Computed values

| compound | symmetry | case | experiment | functional | remark | volume per atom [Å³/atom] |
|---|---|---|---|---|---|---|
| Ni4Pd3In3 | P2/m | - | - | r²SCAN | - | 15.8 |
| U4Ir4TlIn | P4/m | - | - | r²SCAN | doubtful | 21.3 |
| TiTaO4 | Cmc21 | - | - | GGA-PBEsol | - | 12.2 |
| ordered Cd0.75Hg0.25S | Amm2 | under biaxial strain of -1.5% in the (010) plane | - | GGA-PBEsol | - | 26.0 |
| In3Ga2AlP6 (indium gallium aluminum phosphide) | Pm | at 1.5 GPa | - | r²SCAN | - | 22.4 |
| CoRh3Sb4S4 | R3 | - | - | HSE | - | 17.7 |
| ordered InP0.5As0.5 | P-6m2 | - | - | r²SCAN | - | 22.2 |
| BaTl2Se2O8 | R-3m | - | - | r²SCAN | - | 17.0 |
| Y-Li-In compound Y5LiIn4 | P4/mmm | - | - | GGA-PBEsol | - | 25.1 |
| NaLaTi2O6 (sodium lanthanum titanium oxide) | P4/mmm | at 10 GPa | - | r²SCAN | - | 11.2 |
| Xe | P6_3/mmc | at 4 GPa | - | r2SCAN+rVV10 | - | 41.5 |
| SiS | Cmc2_1 | uniaxially strained by +1.5% along [100] | - | HSE06+D3(BJ) | - | 21.5 |
| Ta-Mo compound Ta7Mo | R-3m | uniaxially strained by +3.6% along [1-100] | - | r²SCAN | - | 17.9 |
| BaCeMn2O6 (barium cerium manganese oxide) | P4/mmm | - | - | GGA-PBEsol | - | 11.5 |
| ordered Li0.5Na0.5PbCl3 | R3 | 100% unlike-species pairs, R3 ordering | - | r²SCAN | - | 26.4 |
| K2IrCl2Br4 | I4/mmm | - | - | r²SCAN | - | 28.9 |
| Ga2Al4Sb3As3 | P3m1 | - | - | MACE-MPA-0 (machine-learned potential) | - | 26.4 |
| ordered Hf0.25Zr0.25Ti0.5O2 | Cm | under biaxial strain of -1.6% in the (001) plane | - | r²SCAN | - | 12.7 |
| Sr-Pt-Sn compound SrPtSn | P2_13 | - | SrPtSn (Pnma): volume = 23.97 Å³/atom (diffraction) | r²SCAN | - | 28.5 |
| V-Ir-Zn compound V2Ir3Zn | P4/mmm | at 4.5 GPa | - | PET-MAD-S 1.6 (machine-learned potential) | - | 13.4 |
| Y-Co-Zn compound YCoZn4 | F-43m | at 2.5 GPa | - | r²SCAN | - | 14.9 |
| Co-Pd compound Co5Pd4 | I4/mmm | - | - | r²SCAN | - | 12.9 |
| Co2SbAsO6 | Cmcm | - | - | PBE+U | - | 13.5 |
| KAgCl3 (potassium silver chloride) | R-3c | initial structure: R-3c | - | GGA-PBEsol | - | 24.8 |
| YGaSnSi | P4/mmm | - | - | MACE-MPA-0 (machine-learned potential) | - | 21.3 |
| Sc4AsSb2Bi | P2/m | at 1 GPa | - | r²SCAN | - | 24.3 |
| Ag2VGaO4 (silver vanadium gallium oxide) | C2/m | - | - | MACE-MPA-0 (machine-learned potential) | - | 12.8 |
| CrSi2 (chromium silicide) | Fddd | - | CrSi2 (P6422): volume = 12.02 Å³/atom (diffraction) | WC | - | 11.7 |
| Ir2InB | Cmcm | +0.5% uniaxial strain along [010] | - | GGA-PBEsol | - | 13.6 |
| Li2ThBi2 | P-3m1 | at 3 GPa | - | HSE12+SOC | - | 26.2 |
| CrAg3 | Pm-3m | - | - | r2SCAN+rVV10 | - | 16.9 |
| CaZnSiGeN4 | I-4 | under biaxial strain of +2% in the (001) plane | - | PET-OMAD-S+D3(BJ) (machine-learned potential) | - | 11.5 |